DFT results

Task: estimate the OFR2 result for cadmium metavanadate in Amm2, No. 38.
Answer: average volume per atom 17.0 Å^3/atom
Measurements on CdV2O6 (C2/m) find a volume of 12.01 Å³/atom (diffraction).

Q: What does B3PW91 give for Mg2 Pb1 Se2 Te1 in Immm, No. 71?
A: The calculated lowest direct bandgap is 2.256 eV.

Task: estimate the TPSS result for Co1 Cu1 Ti1 in I4mm, No. 107 (at 7.5 GPa).
Answer: DOS near EF (about ±0.2 eV) 0.739 states/eV per atom, Fermi velocity averaged over the Fermi surface 2.163 10⁵ m/s, spin polarization around the Fermi energy -31.22 % and largest single-site spin moment (m_max) 0.662 μ_B

Q: What does MACE-MPA-0 (machine-learned potential) give for Au1 Mn2 Ru1 Sb2 in P4̄m2, No. 115?
A: The average volume per atom is 20.5 Å^3/atom.